Simulation summary

TPSS gives BaGeF6 [R-3m, no. 166] (+0.8% equibiaxial strain in (0001)) a volume of 14.4 Å³/atom. Experiment gives unstrained BaGeF6 (R-3m) a volume of 13.63 Å³/atom (diffraction).
PBEsol predicts that ordered Ge0.5Si0.5O2 [C2/m, no. 12] has a shortest distance from O to its first shell of neighbours of 1.763 Å and a longest distance from O to its first shell of neighbours of 1.929 Å.
PBE predicts that Tl3F2Br [P-6m2, no. 187] has a density of 7.465 g/cm³, a mean distance to the nearest neighbour of 2.951 Å, a lattice constant a of 4.057 Å, a lattice constant c of 11.41 Å and a mean distance from the F site to its 6 nearest neighbours of 2.895 Å.
PET-OMat-S (machine-learned potential) gives AlGa3In2N6 [Pm, no. 6] ((001) plane strained biaxially by +1.5%, remaining dimensions unchanged) an energy relative to the unstrained cell of 6.454 meV/atom and a mean in-plane stress, positive in tension of 5.068 GPa.
PBE0 predicts that YCs3Br6 [Fm-3m, no. 225] (pressure: 6 GPa) has a theoretical smallest direct gap of 6.272 eV.
PBE+D4 predicts that wurtzite AlSb (-2.4% equibiaxial strain in (0001)) has a volume of 28.1 Å³/atom. Measurements on unstrained AlSb (F-43m) find a volume of 28.86 Å³/atom (diffraction).
MS2 gives cubic RbPbI3 [Pm-3m] a hole mass (harmonic mean over directions) of 0.120 m_e, a shear modulus (Hill average) of 7.36 GPa, a Young's modulus (Hill average) of 19.27 GPa, an elastic constant C11 of 41.58 GPa and an elastic constant C12 of 4.44 GPa.
r²SCAN predicts that Co [Fm-3m] has a density of states within about 0.2 eV of the Fermi level of 0.647 states/eV per atom, a mean Fermi velocity of 5.387 10⁵ m/s, a spin polarisation near the Fermi level of -60.91 %, a shear modulus (Hill average) of 111.1 GPa, a Young's modulus (Hill average) of 284.5 GPa and an elastic constant C11 of 293.5 GPa. As measured, it has a Young's modulus of 199.7 GPa (β (fcc), 298 K) and a C11 of 225 GPa (298 K). As measured, Co (P63/mmc) has a shear modulus of 76.5 GPa.
PBE+D3(BJ) gives MoW2NbS8 [P3m1, no. 156] (-1% equibiaxial strain in (0001)) a volume of 17.3 Å³/atom.
HSE06@PBE gives coesite (SiO2) [C2/c, no. 15] (-3% equibiaxial strain in (001)) a theoretical smallest direct gap of 8.092 eV. Experimentally, unstrained SiO2 (P42/mnm) has an optical gap of 8.75 eV (single crystal, 290 K, optical absorption threshold).
PBE predicts that GaInNAs [P3m1] (remark: without LO-TO splitting) has a top optical phonon of 517 cm-1.
GW (G₀W₀@LDA) gives KF [Fm-3m, no. 225] (+1.6% equibiaxial strain in (001)) a theoretical band gap of 10.03 eV. When unstrained KF (Fm-3m) is measured, the band gap is 11.0 eV.
r²SCAN+rVV10 gives ReSTe [R3m, no. 160] (+1% equibiaxial strain in (0001)) a density of states within about 0.2 eV of the Fermi level of 0.787 states/eV per atom and a mean Fermi velocity of 2.919 10⁵ m/s.
PET-OMAD-S (machine-learned potential) predicts that La3BePS4 [P-43m, no. 215] (+2.4% equibiaxial strain in (111)) has a volume of 25.3 Å³/atom.
MS2 predicts that a nanosheet of ZnH2O2 has a mean electron mass of 0.54 m_e.
PBEsol gives Sn2MgBaO6 [P4/mmm, no. 123] a mean electron mass of 0.19 m_e.
HSE03 gives RuHfPb2O6 [I4/m, no. 87] (+2.4% equibiaxial strain in (110)) a net moment of 0.20 μB/atom.
PET-OMat-S (machine-learned potential) predicts that CaCd2 [P63/mmc] has an elastic constant C44 of 13.16 GPa, a Poisson's ratio (Hill average) of 0.331, a longitudinal speed of sound in a polycrystal of 3.121 km/s, a transverse speed of sound in a polycrystal of 1.567 km/s and an elastic Debye temperature of 177.0 K.
LDA predicts that ordered HgS0.4Se0.4Te0.2 [Imm2, no. 44] (sheared by +3% between the [010] and [100] axes) has an energy relative to the unstrained cell of 0.603 meV/atom and a shear stress of 0.235 GPa.
PBE+D3 gives InGaSe2 [P63mc] a theoretical band gap of 0.39 eV.
PBEsol predicts that MgSiN2 [P3m1] (at 12 GPa) has a theoretical band gap of 1.91 eV. In the lab, MgSiN2 (wurtzite-type superstructure, orthorhombic, Pna21) at ambient pressure shows a band gap of 5.6 eV (powder, X-ray absorption and emission spectroscopy).
PBE gives Ruddlesden–Popper Sn2Ba3O7 a shear modulus (Hill average) of 61.66 GPa, a Young's modulus (Hill average) of 155.5 GPa, an elastic constant C11 of 198.5 GPa, an elastic constant C12 of 57.38 GPa and an elastic constant C13 of 67.54 GPa.
LDA (VWN) predicts that IrRu3 [Pmm2, no. 25] (+1.5% equibiaxial strain in (010)) has a density of states within about 0.2 eV of the Fermi level of 0.828 states/eV per atom and a mean Fermi velocity of 5.686 10⁵ m/s.
PBEsol gives Fe2PtPd [Pmm2] (on the lattice of Fe2PtNi) a mean distance to the nearest neighbour of 2.553 Å and a mean distance from the Pd site to its 12 nearest neighbours of 2.594 Å.
PBEsol gives NbP [I41md, no. 109] (under uniaxial strain of -3% in the [110] direction, other dimensions fixed) (remark: without LO-TO splitting) a top optical phonon of 415 cm-1. Experiment gives unstrained NbP (non-centrosymmetric body-centred tetragonal (NbAs type), I41md) a highest zone-centre phonon of 389.2 cm⁻¹ (single crystal, 300 K, polarized micro-Raman).
PBEsol predicts that Ga2InAs3 [I-4m2, no. 119] (+1.6% equibiaxial strain in (001)) has a strain normal to the (001) plane of -1.592 %.
r²SCAN+D3(BJ) predicts that ordered SnSe1.25S0.75 [Cm, no. 8] (ε_[100] = -1%, uniaxial) has a mean electron mass of 0.34 m_e.
PBE0@PBE predicts that SiZrO4 [I-4m2] (-3.6% biaxial strain in the (001) plane, other dimensions held) has a theoretical smallest direct gap of 5.817 eV.
LDA gives AlCdS2F [P4/mmm, no. 123] (constrained to the PbAlS2F lattice) an elastic constant C33 of 166.8 GPa and an elastic constant C44 of 24.67 GPa.
PBEsol gives ordered Cd0.2Zn0.8S0.8Se0.2 [R3m, no. 160] (ε_[11-20] = -1.2%, uniaxial) a lattice constant a of 3.888 Å, a lattice constant c of 48.12 Å, a density of 4.636 g/cm³, a mean distance to the nearest neighbour of 2.347 Å, a shortest distance from Zn to its first shell of neighbours of 2.310 Å and a longest distance from Zn to its first shell of neighbours of 2.436 Å.
PBEsol gives CdCs4AsP [R3m, no. 160] an elastic constant C13 of 6.41 GPa, an elastic constant C33 of 30.42 GPa, an elastic constant C44 of 4.01 GPa, a Poisson's ratio (Hill average) of 0.308, a longitudinal speed of sound in a polycrystal of 2.299 km/s and a transverse speed of sound in a polycrystal of 1.212 km/s.
PBEsol gives cubic PtK2Br6 an energy of formation of -1.14 eV/atom. Experiment gives PtK2Br6 (Fm-3m) a formation enthalpy of -1033.4 kJ/mol (single crystal, 298 K).